First-principles data

compound; space group; system; lab value; method; remark; result
LiYPtSi; F-43m; -; -; GGA-PBEsol; -; "C44 39.61 GPa; VRH Poisson's ratio 0.350; longitudinal wave velocity of the polycrystalline aggregate 4.550 km/s; transverse elastic wave velocity in the polycrystal 2.187 km/s; θD^el 289.0 K"
orthorhombic Pb₅SnSi₂; Amm2; -; -; GGA-PBEsol; -; atomic volume 34.4 Å³ per atom
wurtzite BAs; -; -; BAs (cubic (zinc blende), F-43m): band gap = 1.82 eV (single crystal, 300 K, UV-visible absorption); WC; -; calculated band gap Eg 1.16 eV
gamma′-Co₃Ti; -; -1.2% isotropic strain within the (111) plane; -; GGA-PBEsol; doubtful: the cells may be in different spin or electronic states, so their differences needn't come from the stated change; "E(ε) − E(0) -2.787 meV/atom; avg. in-plane stress (+ = tension) -3.398 GPa"
orthorhombic Al₂GaAs₂Sb; Imm2; -; -; r²SCAN; -; ΔEf -0.45 eV atom⁻¹
Mg6Al2N; Fm-3m; -; -; r²SCAN+SOC; -; atomic volume 18.1 Å³ per atom
rhombohedral Li₂TeI₆; R3̄; -; -; HSE06+D3; -; calculated band gap Eg 2.71 eV
cubic OsBaO₃; -; at p = 4 GPa; -; HSE; -; atomic volume 12.5 Å³ per atom
CsNaOsO4; I-4; -; -; HSE; -; calculated min. direct gap 2.639 eV
tetragonal In₂SrSe₄; I422; -; -; r²SCAN; -; ΔEf -1.17 eV atom⁻¹
monoclinic HfRb₂Cl₂Br₄; C2/m; -; -; GGA-PBEsol; doubtful; harmonic mean of the directional hole effective masses 1.203 mₑ
cubic IrRbKCsH₆; F4̄3m; -; -; BEEF-vdW; -; bulk modulus B 23 GPa